DFT results

formula & space group & case & method & remark & result & measured \\
\hline
trigonal Cr₄Se₈Zr & P3̄m1 & +0.75% biaxial strain in the (0001) plane & SevenNet-0 (machine-learned potential) & - & volume per atom 21.6 Å3/atom & - \\
C20F18N4 & P-1 & - & GW (G0W0 from r2SCAN) & - & calculated direct band gap 4.211 eV & - \\
C10Br8 & P21/c & - & LDA & - & volume per atom 20.0 Å3/atom & C10Br8 (Pbcn): volume 20.44 Å³/atom (100 K, diffraction) \\
orthorhombic Pb₂Si₃Sn₅ & Imm2 & +1% biaxial strain in the (001) plane & r2SCAN & - & volume per atom 31.5 Å3/atom & - \\
monoclinic Ca₄HfS₁₂Zr₃ & Pm & - & HSE06 & - & average nearest-neighbor distance at the 4-coordinate Ca site 2.921 Å & - \\
CsAlTe2 & Immm & at 8 GPa & MACE-MPA-0 (machine-learned potential) & - & volume per atom 31.4 Å3/atom & - \\
orthorhombic Co₅IrMo₂ & Amm2 & - & r2SCAN & - & volume per atom 12.0 Å3/atom & - \\
monoclinic BrCsI & C2/m & C2/m order with 100% unlike pairs & MACE-MPA-0 (machine-learned potential) & - & Hill shear modulus 2.90 GPa; polycrystalline Young's modulus (Hill) 7.61 GPa; maximum zone-centre vibrational frequency of the computational cell 196.4 cm-1; relative energy taking the Cm atomic ordering with 100% unlike-species pairs as zero -10.22 meV/atom; Poisson's ratio (Voigt–Reuss–Hill average) 0.311; speed of sound (longitudinal, polycrystalline) 1.756 km s⁻¹ & - \\
rhombohedral COTe & R3m & -1% uniaxial strain along [11-20] & HSE06+D3 & doubtful & effective mass of electrons 1.13 m_e & - \\
trigonal LiRhSe₂ & P3̄m1 & at 4 GPa & r2SCAN & - & volume per atom 17.1 Å3/atom & - \\
tetragonal O₄Sr₂W & I4/mmm & +3% biaxial strain in the (100) plane & PBEsol & - & volume per atom 14.4 Å3/atom & - \\
RuB & P-6m2 & +1.6% uniaxial strain along [11-20], other dimensions held & optB88-vdW & - & calculated VBM–CBM gap 0.00 eV & - \\